First-principles data

rhombohedral CsGeBr3 (R3m) was studied in r2SCAN, where its volume equals 36.4 Å³/atom.
Within PBE, tetragonal Hf$_5$SiN$_8$ (I$\bar{4}$, no. 82) is found to have a volume of 13.1 Å³/atom.
Within MACE-MPA-0 (machine-learned potential), trigonal Si$_3$CGe$_2$ (P3m1, no. 156) (+2% biaxial strain in the (0001) plane) is found to have a volume of 18.3 Å³/atom.
2H-WSe$_2$ (P6$_3$/mmc, no. 194) (-2.25% biaxial strain in the (0001) plane, other dimensions held) was studied in GFN1-xTB (tight binding) (remark: without LO-TO splitting), where its highest zone-center phonon frequency equals 319 cm-1. Experimentally, unstrained WSe2 (P63/mmc) has a highest zone-centre phonon of 310 cm⁻¹ (resonant Raman scattering).